First-principles data

In3GaTe2SeS (Cm) (+6.75% shear strain between [001] and [010]) was studied in DD-RSH-CAM, where its calculated smallest direct gap equals 1.451 eV.

normal spinel magnesium aluminate (+2.4% strain along [111], no Poisson relaxation) was studied in r2SCAN+D3(BJ), where its calculated smallest direct gap equals 5.985 eV.

Within DFT-HSE06, Al$_{2}$Si$_{2}$O$_{7}$ (No. 12) is found to have a calculated smallest direct gap of 7.301 eV.

Within DD-RSH-CAM+SOC, TiZnCu$_{2}$S$_{4}$ (No. 121) is found to have a calculated smallest direct gap of 2.307 eV.

Within PBE0, LaLuO3 (P-6m2) is found to have a calculated smallest direct gap of 4.274 eV. Measurements on LaLuO3 (Pnma) find an optical gap of 5.6 eV (at an unstated temperature, on a single crystal).

Within N12, CsRb2Br3 (P-3m1) is found to have a calculated smallest direct gap of 4.332 eV.

TiSiC$_{2}$ (No. 156) was studied in GLLB-SC, where its calculated smallest direct gap equals 2.101 eV.

GaAl2N3 (Imm2) (at 5 GPa) was studied in DD-PBE0, where its calculated smallest direct gap equals 5.143 eV. Measurements on GaAl2N3 (alloy, P63mc) find a band gap of 4.87 eV (film, optical transmittance and reflectance).

magnesium metasilicate (No. 11) was studied in GW (G₀W₀@r2SCAN), where its calculated smallest direct gap equals 8.319 eV. In the lab, MgSiO3 (enstatite, Pbca) shows a band gap of 8.8 eV (300 K, normal-incidence specular reflectance).

SrCsH$_{2}$F (No. 123) (at 0.5 gigapascals) was studied in DFT-HSE06, where its calculated smallest direct gap equals 3.763 eV.

GaZn$_{2}$LiO$_{4}$ (No. 121) was studied in DFT-HSE06, where its calculated smallest direct gap equals 3.559 eV.

Zn$_{2}$Mg$_{2}$OTe$_{3}$ (No. 8) was studied in DFT-HSE06, where its calculated smallest direct gap equals 0.718 eV.

Within DFT-r2SCAN, lithium iodide (No. 164) (-0.5% uniaxial deformation along [1$\bar{1}$00]) is found to have a calculated smallest direct gap of 4.908 eV. Experimentally, unstrained LiI (rock salt, Fm-3m) has a band gap of 6.1 eV (mostly low-temperature values).

AlPO4 (Cmcm) was studied in DFT-HSE06, where its calculated smallest direct gap equals 7.411 eV.

Al$_{4}$ScAs$_{5}$ (No. 82) was studied in DD-RSH-CAM, where its calculated smallest direct gap equals 2.675 eV.

LaCuOS (P4/nmm) was studied in DFT-HSE06, where its calculated smallest direct gap equals 2.985 eV. Experiment gives it a band gap of 3.1 eV (ZrCuSiAs type, direct).